When the (1-11) surface of SrAg2SnSe3S (P1) (ending in 2 Se over SrAg2Sn, from the bulk band edges) is calculated with r2SCAN+rVV10, the CBM depth below vacuum is 4.53 eV.
When the rock-salt strontium monoselenide(110) surface (outermost layer a half layer of SrSe, subsurface SrSe, from the bulk band edges) is calculated with DFT-HSE06, the CBM depth below vacuum is 2.04 eV. Measurements on SrSe (Fm-3m) find an electron affinity of 1.77 eV (temperature dependence of conductivity and thermionic emission).
We ran DFT-HSE06 on the BaSn2O3(110) surface (C2/c) (outermost layer O, subsurface 2 Sn, O and Ba2O2, from the bulk band edges) and found that its CBM depth below vacuum is 2.88 eV.
When the (11-20) surface of LiMnFeF6 (P321) (ending in half a plane of F over Li2F2, from the bulk band edges) is calculated with r2SCAN+U, the CBM depth below vacuum is 5.33 eV.
When the weberite-type Y3TaO7(011) surface (C2221) (outermost layer 2 O, subsurface O, from the bulk band edges) is calculated with DFT-r2SCAN, the CBM depth below vacuum is 2.45 eV.
We ran r2SCAN+rVV10 on the C12H10MgO5S(11-1) surface (C2/c) (outermost layer H (out of CH3), subsurface H, a half layer of H, C, O, CO, CH2 (out of CH3) and MgH3, from the bulk band edges) and found that its CBM depth below vacuum is 1.74 eV.
We ran DFT-HSE06 on the B1 aluminium nitride(110) surface (outermost layer a half layer of AlN, subsurface AlN, from the bulk band edges) and found that its CBM depth below vacuum is -0.47 eV. As measured, AlN (P63mc) has an electron affinity of 1.9 eV.
We ran DFT-r2SCAN on the tungstia(102) surface (P21/c) (outermost layer O, subsurface O and W, from the bulk band edges) and found that its CBM depth below vacuum is 6.84 eV.
When the hexagonal lanthanum(III) phosphate(11-20) surface (outermost layer a half layer of O, subsurface a half layer of O, a half layer of La2P2, a half layer of O, 2 O, a half layer of O and LaP, from the bulk band edges) is calculated with DFT-r2SCAN, the CBM depth below vacuum is 2.01 eV.
We ran DFT-HSE06 on the lanthanum diphosphide(010) surface (Cc) (outermost layer P, subsurface La, from the bulk band edges) and found that its CBM depth below vacuum is 2.92 eV.
When the (010) surface of AlOCl (Pca21) (ending in Cl over Al, from the bulk band edges) is calculated with DFT-HSE06, the CBM depth below vacuum is 3.38 eV.
We ran r2SCAN+rVV10 on the (110) surface of La2MgTe4 (I-42d) (ending in half a plane of Mg over LaTe, from the bulk band edges) and found that its CBM depth below vacuum is 3.30 eV.